Calculated properties

monoclinic Al4GeO8 (C2/m, monoclinic), (001) surface, film 22.8 angstroms in thickness by HSE06@PBE → conduction band minimum below the vacuum level 3.90 eV
zinc-blende ZnSe (F-43m), (110) surface, 11.9 Å film by PBE+D3 → conduction band minimum below the vacuum level 3.98 eV; vs experimental value: electron affinity = 4.12 eV ((110) face, photoemission ionisation energy minus band gap)
β-gallium(III) oxide, (100) surface, film 11.8 angstroms in thickness by HSE06@PBE → conduction band minimum below the vacuum level 4.13 eV; vs experimental value: electron affinity = 4 eV (single crystal, (100) face, photoemission spectroscopy)
Al5P2As3 (Cm), (010) surface, 7.9 Å film by DFT (PBEsol) → conduction band minimum below the vacuum level 4.40 eV
zinc-blende indium antimonide, (110) surface, film 11.5 angstroms in thickness by HSE06+D3(BJ) → conduction band minimum below the vacuum level 3.70 eV; vs experimental value: electron affinity = 4.59 eV (single crystal, (110) face, photoelectric threshold minus gap)
ordered chalcopyrite zinc tin phosphide, (110) surface, film 4.0 angstroms in thickness by DFT (PBEsol) → conduction band minimum below the vacuum level 4.28 eV; vs experimental value: ZnSnP2 (chalcopyrite, I-42d): electron affinity = 4.25 eV
tetragonal SnSi2 (I41/amd, tetragonal), (101) surface, H-passivated thin film, t = 12.0 Å by r2SCAN meta-GGA → conduction band minimum below the vacuum level 3.70 eV
orthorhombic tin monosulfide (Pnma, orthorhombic), (010) surface, film 4.0 angstroms in thickness by PBE0@PBE → conduction band minimum below the vacuum level 3.41 eV; vs experimental value: SnS (Pnma): electron affinity = 3.65 eV (single crystal, 300 K, XPS and IPES)
t-hafnia, (100) surface, film 8.9 angstroms in thickness by HSE06@PBE → conduction band minimum below the vacuum level 1.40 eV; vs experimental value: HfO2 (phase not stated): electron affinity = 2.7 eV
monoclinic K6Cl5Br (P2/m, monoclinic), (110) surface, film 7.9 angstroms in thickness by DFT (PBE) → conduction band minimum below the vacuum level 1.94 eV
rhombohedral PbCdSeTe (R3m, rhombohedral), (11-20) surface, film 4.4 angstroms in thickness by HSE06 hybrid DFT → conduction band minimum below the vacuum level 2.98 eV
monoclinic calcium metavanadate (C2/m, monoclinic), (110) surface, film 3.4 angstroms in thickness by DFT (PBEsol) → conduction band minimum below the vacuum level 4.50 eV
trigonal Sn2GeSeTe2 (P3m1, trigonal), (11-20) surface, film 6.4 angstroms in thickness by SCAN → conduction band minimum below the vacuum level 4.23 eV
trigonal Cd2SSe (P3m1, trigonal), (11-20) surface, film 8.4 angstroms in thickness by DFT (PBEsol) → conduction band minimum below the vacuum level 4.27 eV
monoclinic Nb2SeS3Br4 (Cm, monoclinic), nanosheet, 3-layer stack by rVV10 → conduction band minimum below the vacuum level 4.34 eV
hexagonal La2O3 (P-3m1), (001) surface, 12.1 Å film by DFT (PBEsol) → conduction band minimum below the vacuum level 1.54 eV; vs experimental value: La2O3 (P-3m1): electron affinity = 1.9 eV
GaAlAs2 (Pmn21), (110) surface, 10.8 Å film by PBE+SOC → conduction band minimum below the vacuum level 3.93 eV
trigonal palladium thiophosphate (P-3m1, trigonal), nanosheet, 1 layer thick by DFT-LDA → conduction band minimum below the vacuum level 4.43 eV
monoclinic As2Sb2SeTe5 (Pm, monoclinic), nanosheet, 1 layer thick by HSE06 hybrid DFT (remark: doubtful) → conduction band minimum below the vacuum level 3.98 eV
hexagonal Ga2TeSe (P63mc, hexagonal), nanosheet, 1 layer thick by r2SCAN+D3(BJ) (remark: doubtful) → conduction band minimum below the vacuum level 3.64 eV
ZrSn3S8 (C2/m), sheet, 1 layer by rev-vdW-DF2 → conduction band minimum below the vacuum level 6.10 eV
ScGaO3 (R-3), (11-20) surface, 10.4 Å film by DFT (PBE) → conduction band minimum below the vacuum level 3.50 eV
hexagonal Tl3Br2I (P-6m2, hexagonal), (11-20) surface, film 4.5 angstroms in thickness by r2SCAN meta-GGA → conduction band minimum below the vacuum level 2.34 eV
4H-tin disulfide, nanosheet, 1 layer thick by r2SCAN+rVV10 → conduction band minimum below the vacuum level 5.21 eV; vs experimental value: SnS2 (P-3m1): electron affinity = 4.24 eV
cadmium telluride, thin (10-10)-oriented layer, thickness: approx. 12 Å by DFT (PBEsol) → conduction band minimum below the vacuum level 4.18 eV
rock-salt KCl (Fm-3m), (001) surface, 9.4 Å film by HSE06 hybrid DFT → conduction band minimum below the vacuum level 1.01 eV; vs experimental value: KCl (Fm-3m): electron affinity = 0.38 eV (single crystal, additively coloured crystal with K colloids, 300-450 C, assuming metal work function 2.2 eV, electronic conductivity temperature dependence)
beta-GaS (P63/mmc), sheet, 1 layer by PBEsol+D3 → conduction band minimum below the vacuum level 3.70 eV
chalcopyrite copper gallium diselenide, (110) surface, film 7.9 angstroms in thickness by HSE06 hybrid DFT → conduction band minimum below the vacuum level 3.71 eV; vs experimental value: CuGaSe2 (I-42d): electron affinity = 4 eV
GaN, (10-10) film, about 11 Å thick, with In for the outermost Ga by DFT (PBEsol) → conduction band minimum below the vacuum level 4.47 eV
wurtzite cadmium sulphide (P63mc, hexagonal), (10-10) surface, film 14.3 angstroms in thickness by HSE06 hybrid DFT → conduction band minimum below the vacuum level 4.11 eV; vs experimental value: CdS (P63mc): electron affinity = 4.5 eV (approximate value)
trigonal Ga2SeS (P3m1, trigonal), nanosheet, 2-layer stack by SCAN (remark: doubtful) → conduction band minimum below the vacuum level 4.15 eV
trigonal Ge3Si (P3m1, trigonal), (11-20) surface, H-passivated thin film, t = 8.0 Å by r2SCAN meta-GGA → conduction band minimum below the vacuum level 3.25 eV